Simulation summary

## Ba3SbI3 (Pm-3m)
G₀W₀@r²SCAN results
calculated direct–fundamental quasiparticle gap difference (G₀W₀, electron–hole interaction neglected): 0.00 eV

## tetragonal B₂SbAs (I4̄2d, #122)
HSE results
V/N: 15.6 Å³/atom

## PdPtBe (Cmcm)
r²SCAN results
density: 13.61 g/cc
E_coh per atom: 5.04 eV/atom
density of states at the Fermi level: 0.567 per eV per atom

## trigonal Mn₂H (P3̄m1, #164)
GGA-PBE results
V/N: 7.7 Å³/atom

## trigonal La₂AsI₂ (P3̄m1, #164)
r²SCAN+D4 results
E_form: -1.82 eV/atom

## monoclinic Ni₂TaTe₂S (P2₁/m, #11)
r²SCAN+rVV10 results
net magnetic moment μ: 0.00 Bohr magnetons per atom

## cubic Na₂InSb (Fm3̄m, #225)
r²SCAN results
rigidity modulus: 20.9 GPa
modulus of elasticity: 50 GPa

## Bi2O3 (R32)
GGA-PBE results
V/N: 18.3 Å³/atom
lab value: Bi2O3 (P-421c): volume 16.91 Å³/atom (diffraction)